Simulation summary

Ca3Y2Si3O12 (I4_1/acd, no. 142)
functional: r2SCAN
V/N: 12.0 Å³ per atom

Os2HfSi (Fm-3m, no. 225)
functional: r2SCAN
V/N: 14.8 Å³ per atom

Hg3Zn5Sn8P16 (C2)
functional: r2SCAN+rVV10
V/N: 23.4 Å³ per atom

MgFeO2 (P2_1/c, no. 14)
functional: r2SCAN+U
V/N: 9.8 Å³ per atom

DyCoSn (Pnma, no. 62)
functional: r2SCAN
V/N: 20.9 Å³ per atom
measured: volume = 20.26 Å³/atom (diffraction)

WO3 (P-42_1m, no. 113)
functional: r2SCAN
V/N: 14.1 Å³ per atom
measured: WO3 (P21/c): volume = 13.24 Å³/atom (diffraction)

Fr2Li11Bi3Te2 (R3m, no. 160)
functional: r2SCAN+D4
V/N: 27.9 Å³ per atom

ZnMoN2 (P6_3/mmc, no. 194)
functional: r2SCAN
V/N: 9.8 Å³ per atom

Bi2Nb5O4 (I4/mmm)
functional: r2SCAN+rVV10
V/N: 17.7 Å³ per atom

SrRh3O6 (P2_1/m, no. 11)
functional: r2SCAN
V/N: 13.9 Å³ per atom

NaMg4Nb4WRu2 (P4/mmm)
functional: r2SCAN
V/N: 19.2 Å³ per atom

GeAsS3F (C2/m, no. 12)
functional: r2SCAN+rVV10
V/N: 22.7 Å³ per atom

Sr7Mn16GeF48 (P31m)
functional: HSE06
V/N: 15.3 Å³ per atom

K2Zr6O6N3 (P-31m, no. 162)
functional: r2SCAN
V/N: 14.3 Å³ per atom

Sr2CuNi2GaTe2O12 (P-1, no. 2)
functional: r2SCAN+U
V/N: 13.4 Å³ per atom

Pb2ZnSi2O7 (C2/c, no. 15)
functional: r2SCAN
V/N: 14.0 Å³ per atom